Computed values

PET-MAD-S 1.6 (machine-learned potential) predicts that HfTaCS (P-6m2) (remark: without LO-TO splitting) has a highest zone-center phonon frequency of 629 cm⁻¹. GGA-PBEsol gives RbKLiRhH6 (P3m1) a bulk modulus of 17 GPa. GGA-PBEsol gives Cd3HgS3Se (Amm2) a formation energy of -0.51 eV per atom. GGA-PBEsol predicts that LiNa2CuO2 (I4/mmm) (remark: without LO-TO splitting) has a highest zone-center phonon frequency of 786 cm⁻¹. r²SCAN gives TiIrGe (P-6m2) (+1.5% uniaxial strain along [0001]) a mean transverse strain of -0.194 %. r2SCAN+D3(BJ) gives HfZrS3Te (Cm) (-1.5% biaxial strain in the (100) plane) (remark: without LO-TO splitting) a highest zone-center phonon frequency of 320 cm⁻¹. r2SCAN+D3(BJ) predicts that As5P3 (P3m1) has a density of states within about 0.4 eV of the Fermi level of 0.124 states/eV per atom, a highest zone-centre vibration of the computed cell of 407.1 cm⁻¹ and an energy of mixing from P and As in the P-3m1 structure of 32.17 meV/atom. r2SCAN+rVV10 gives Mg2RhAl3 (P6_3/mmc) a formation energy of -0.46 eV per atom. AM05 gives Hf3TiRh4Bi4 (P-43m) (remark: without LO-TO splitting) a highest zone-center phonon frequency of 212 cm⁻¹. optB88-vdW gives Rb2NaCaF6 (Fm-3m) (at 6 GPa) (remark: without LO-TO splitting) a highest zone-center phonon frequency of 515 cm⁻¹. GGA-PBEsol gives MgHf2C (P63/mmc) a lowest optical phonon at the zone centre (negative if imaginary) of 19.56 cm⁻¹, a resistivity from phonons at 300 K (in the basal plane) of 20.43 μΩ cm, a resistivity from phonons at 300 K (along c) of 54.52 μΩ cm, an electron-phonon coupling constant λ of 0.335 and an electrons' mean free path at 300 K of 6.072 nm. GFN1-xTB (tight binding) gives Ti6O (P-31m) (+1% biaxial strain in the (11-20) plane) an energy relative to the unstrained cell of 3.178 meV/atom and a mean in-plane stress, positive in tension of 2.322 GPa. GGA-PBEsol predicts that ZrTa2 (Fd-3m) has a formation energy of 0.08 eV per atom. Experiment gives SnO2 (rutile, P42/mnm) an electronic permittivity of 4 (directional average) and a refractive index of 2.006. r²SCAN predicts that stannic oxide (SnO2) (Ibam) has a lowest optical phonon at the zone centre (negative if imaginary) of -91.79 cm⁻¹, a mean electronic relative permittivity of 3.413 and a long-wavelength refractive index (mean over directions) of 1.847. r²SCAN predicts that ZrPd5 (Cmmm) has a lowest optical phonon at the zone centre (negative if imaginary) of 117.2 cm⁻¹. TM predicts that CoNi2Ga (P4/mmm) has a formation energy of -0.25 eV per atom. r²SCAN gives Cs2TiBr5I (I4mm) (-0.5% biaxial strain in the (110) plane) a volume of 36.8 Å³ per atom. r²SCAN predicts that Hf2Rh2AsP (P-4m2) has a formation energy of -1.09 eV per atom. DD-r2SCANH gives ordered AlAs0.5Sb0.5 (I-42d) (+1.2% biaxial strain in the (001) plane) a calculated band gap of 1.81 eV. r²SCAN gives TaW (P4/nmm) a bulk modulus of 254 GPa. PET-OMat-S (machine-learned potential) predicts that W2TaVC2 (Cm) has a volume of 12.6 Å³ per atom. vdW-DF2 predicts that LaCu (R-3m) has a density of states within about 0.2 eV of the Fermi level of 1.401 states/eV per atom. WC gives Zr2Pt2GaSb (I-42d) a calculated band gap of 1.03 eV. Experiment gives ZrO2 (monoclinic, P21/c) a highest zone-centre phonon of 753 cm⁻¹ (powder, Raman spectroscopy). GGA-PBEsol predicts that rutile-type zirconium dioxide (P4_2/mnm) (remark: without LO-TO splitting) has a highest zone-center phonon frequency of 768 cm⁻¹. GGA-PBEsol predicts that Au2ZnGeTe4 (I-42m) has a bulk modulus of 54 GPa. r²SCAN predicts that SnGeSi2O8 (Immm) has a mean electron effective mass of 0.33 electron masses. PET-MAD-S 1.6 (machine-learned potential) gives ordered Sn0.9Si0.1 (R3m) (+3% biaxial strain in the (0001) plane) a volume of 35.4 Å³ per atom. r²SCAN predicts that CuAgCdSiSe2Te2 (P1) has a mean electron effective mass of 0.10 electron masses. r²SCAN predicts that KCdClBr2 (P2_1/m) (on the lattice of RbCdClBr2) has a mean distance to the nearest neighbour of 2.763 Å and a mean distance from the K site to its 8 nearest neighbours of 3.493 Å. Measurements on BeH2 (phase not stated) find a formation enthalpy of -4.6 kcal/mol (298.15 K). HSE predicts that beryllium hydride (BeH2) (I-42d) has a formation energy of -0.08 eV per atom. PET-OMAD-S (machine-learned potential) gives InGa2Sb2As (Imm2) a bulk modulus of 50 GPa. GGA-PBEsol predicts that ordered Hf0.5Ti0.5Fe5 (C2/m) (remark: doubtful: it relaxed to a cell whose proportions differ from the given one's by over 8%) has a bulk modulus of 202 GPa.